Ga₃AlSb₄ (Cc) by PET-OMAD-S (machine-learned potential) => V/N 28.7 Å³/atom
Sc₂YAlO₆ (R3) by MACE-MPA-0+D3(BJ) (machine-learned potential) => V/N 11.3 Å³/atom
HfZr₃S₈ (P4̄2m) by DFT (PBE) => V/N 20.6 Å³/atom
Ta₈CN₇ (Pm), +1.5% [100] uniaxial strain by r2SCAN meta-GGA => V/N 13.1 Å³/atom
ZnGaAl (P4mm) by DFT (PBE) => V/N 17.9 Å³/atom
Ga₂PAs (P3m1), under biaxial strain of +1.5% in the (0001) plane by DFT-LDA => V/N 21.4 Å³/atom
HfTiSi2 (Pmm2) by PET-OMat-S (machine-learned potential) => V/N 16.7 Å³/atom
Al₂PBi (R3̄m), under biaxial strain of +1.2% in the (0001) plane by DFT (PBEsol) => V/N 20.7 Å³/atom
rutile (titanium(IV) oxide) by PW91 => V/N 10.6 Å³/atom [experiment: volume 10.38 Å³/atom (diffraction)]
α-AuTi₃ (Pm3̄m) by DFT (PBEsol) => V/N 16.2 Å³/atom [experiment: volume 17.83 Å³/atom (diffraction)]
alpha-quartz GeO2 (P3221) by rigid-ion Morse (force field) => V/N 16.6 Å³/atom [experiment: volume 13.53 Å³/atom (diffraction)]
TaHf₂NbGe₄ (Pmmm) by PBE+D3(BJ) => V/N 17.3 Å³/atom
Cd₃SSeTe (P3m1) by MACE-MPA-0 (machine-learned potential) => V/N 31.0 Å³/atom
LaIrSi₃ (I4mm), under biaxial strain of -1% in the (001) plane by PET-OMat-S (machine-learned potential) => V/N 18.0 Å³/atom [experiment: unstrained LaIrSi3 (I4mm): volume 17.99 Å³/atom (diffraction)]
TaBi2VO10 (Amm2) by CHGNet 0.3.0 (machine-learned potential) => V/N 18.2 Å³/atom
ScCu₂ (I4/mmm), P = 15 GPa by DFT (PBEsol) => V/N 13.1 Å³/atom
CdO (F-43m) by CHGNet 0.3.0 (machine-learned potential) => V/N 17.1 Å³/atom [experiment: CdO (Fm-3m): volume 12.94 Å³/atom (diffraction)]
HfMoN₂ (P6̄m2), under biaxial strain of +0.75% in the (0001) plane by PET-OMAD-S (machine-learned potential) => V/N 10.6 Å³/atom
AgCuAl₃ (P2/m), +1% [100] uniaxial strain by PET-OMat-S (machine-learned potential) => V/N 16.6 Å³/atom
TiHfCN (R3m), +1.2% [11̄00] uniaxial strain by MACE-MPA-0 (machine-learned potential) => V/N 11.1 Å³/atom
CsCl-type RhMg by SevenNet-l3i5 (machine-learned potential) => V/N 15.3 Å³/atom [experiment: volume 14.88 Å³/atom (diffraction)]
InAlN₂ (P3m1), under biaxial strain of +0.5% in the (0001) plane by PBE+D3 => V/N 13.1 Å³/atom
SnGe (Cm) by DFT (PBE) => V/N 30.2 Å³/atom
Mn₂BiAs (P6̄m2) by DFT (PBEsol) => V/N 18.1 Å³/atom
AgInI₂ (I4/mcm), under biaxial strain of -1% in the (110) plane by DFT (PBEsol) => V/N 30.9 Å³/atom
bismuth orthoniobate (BiNbO₄) (Cmmm) by DFT (PBEsol) => V/N 14.0 Å³/atom [experiment: BiNbO4 (P-1): volume 13.55 Å³/atom (diffraction)]
Ge₂Si₂C (R3m), under biaxial strain of -1% in the (0001) plane by GFN1-xTB (tight binding) => V/N 18.2 Å³/atom
CaVAsO₆ (Cm) by DFT (PBEsol) => V/N 14.5 Å³/atom
Ga₄PAs₃ (P3m1), P = 3 GPa by PET-OMat-S (machine-learned potential) => V/N 22.1 Å³/atom
4H-Au (P63/mmc) by TPSS => V/N 17.5 Å³/atom [experiment: Au (Fm-3m): volume 16.88 Å³/atom (293 K, diffraction)]
LiAgCSe₃ (Cc), P = 3 GPa by BLYP+D3 => V/N 19.9 Å³/atom
In2Al2N3As (Cm) by DFT-LDA => V/N 14.9 Å³/atom